compound & space group & case & method & remark & cell volume per atom [Å^3/atom] & measured \\
\hline
Ba3ZnO4 & Amm2, no. 38 & - & HSE06 & - & 22.2 & - \\
CuRuAl2 & P4/mmm, no. 123 & - & PBEsol & - & 13.1 & - \\
Ti3Ni4Ge2Si2 & Immm, no. 71 & -2% (001) biaxial strain & PBEsol & - & 12.7 & - \\
FeCoPt2Ni2 & P-6m2 & - & PBEsol & - & 12.3 & - \\
SrIr2O6 & P-31m & +0.75% uniaxial strain along [0001] & PBEsol & doubtful & 13.9 & - \\
carbon dioxide & Pnma, no. 62 & - & LDA & - & 12.1 & CO2 (Pa-3): volume 14.82 Å³/atom (150 K, diffraction) \\
NaBaAs & P-62m, no. 189 & - & r²SCAN & - & 30.3 & - \\
Sn2CrTe2F2 & P-4m2, no. 115 & - & PBEsol & not the ground state & 22.3 & - \\